Calculated properties

tetragonal Ni2YGe2 (I4/mmm)
functional: WC
remark: doubtful: it includes the strain energy of another functional's geometry
formation energy per atom: -0.74 eV atom⁻¹

Fe5Pd (P-3m1)
functional: GGA-PBE
formation energy per atom: 0.12 eV atom⁻¹

orthorhombic NiPrO3 (Pnma)
functional: PBE+U
formation energy per atom: -2.43 eV atom⁻¹

tetragonal NbGaO4 (I-4m2)
functional: MACE-MPA-0 (machine-learned potential)
formation energy per atom: -2.38 eV atom⁻¹

hexagonal Ga2NP (P-6m2)
functional: PBE+D3(BJ)
formation energy per atom: 0.37 eV atom⁻¹

CsCl-type InPd
functional: PET-OMAD-S (machine-learned potential)
formation energy per atom: -0.53 eV atom⁻¹
experiment: formation enthalpy = -122.8 kJ/mol (powder, 320 K, liquid-tin solution calorimetry)

monoclinic AlIn5P6 (Cm)
functional: GGA-PBEsol
formation energy per atom: -0.26 eV atom⁻¹

orthorhombic AuO2 (Cmcm)
functional: PBE+D3(BJ)
remark: doubtful
formation energy per atom: 0.27 eV atom⁻¹